Calculated properties

Crystal  Symmetry  System  Theory  Remark  Result  experiment
HfYNO2  I212121  -  r²SCAN+rVV10  -  conduction-band effective mass 0.57 m₀  -
Rh4Sb4SeS3  R3  +1.5% biaxial strain in the (0001) plane  r²SCAN  doubtful  conduction-band effective mass 1.93 m₀  -
Ir7Cr  Fm-3m  -  PET-OMat-S (machine-learned potential)  without LO-TO splitting  highest Γ-point phonon frequency 200 cm⁻¹  -
Ba5V5O14  P-3m1  -  r²SCAN  -  unit cell dimension a 5.772 angstrom; c 12.04 angstrom; calculated density 5.570 g/cm3; average nearest-neighbor distance ⟨dNN⟩ 2.037 angstrom; minimum first-shell distance around O 1.701 angstrom; longest O bond length in the first coordination shell 2.006 angstrom  a = 5.78, c = 11.897 Å (powder, Guinier XRD)